Computed values

crystal & space group & system & theory & remark & calculated bandgap [eV] & lab value \\
\hline
matlockite-type barium fluorochloride & - & - & PBE0 & - & 7.59 & - \\
Sr2ZnSn2OS6 & P-421m & on the r2SCAN structure & DD-r²SCANH with spin-orbit coupling & - & 3.88 & band gap = 3.52 eV (tetragonal) \\
Tl3VS4 & I-43m & on the r2SCAN+rVV10 structure & HISS & - & 3.02 & band gap = 1.8 eV \\
cubic MnV2O4 & - & - & HSE06+D3 & D3 may have made this false & 2.43 & - \\
RbCu2VS4 & Ama2 & - & revTPSS & - & 1.22 & band gap = 1.45 eV (optical measurement) \\
K2ReH9 & P-62m & on the r2SCAN structure & r²SCANh & - & 6.36 & - \\
Cs2ZnGe3Te8 & P212121 & on the r2SCAN+rVV10 structure & HSE06 with spin-orbit coupling & - & 1.01 & band gap = 1.07 eV (orthorhombic) \\
Tb4GaSbS9 & Aea2 & - & B3LYP & 4f levels left out & 3.54 & band gap = 2.44 eV (orthorhombic) \\
Sm4GaSbS9 & Aea2 & - & HSEsol & 4f levels left out & 2.99 & band gap = 2.23 eV (orthorhombic) \\
Tl2Cu2SnS4 & Ibam & - & rVV10 & - & 0.26 & band gap = 1.4 eV (powder) \\
dolomite (calcium magnesium carbonate) & - & - & HSE06+D3 & - & 7.28 & - \\
Ca3Ga3TaSi2O14 & P321 & - & r²SCAN0 & - & 7.17 & - \\
BaAl4Se7 & Pc & - & r²SCAN0 & - & 4.40 & - \\
Cs3Cu2I5 & Pnma & - & HSE06, corrected for spin-orbit coupling & - & 3.55 & band gap = 3.8 eV (single crystal) \\
BaSm2Ti4O12 & Pm & - & PBE0 & 4f levels left out & 4.61 & - \\
LiMgPO4 & Pnma & - & PBE0 & - & 8.34 & - \\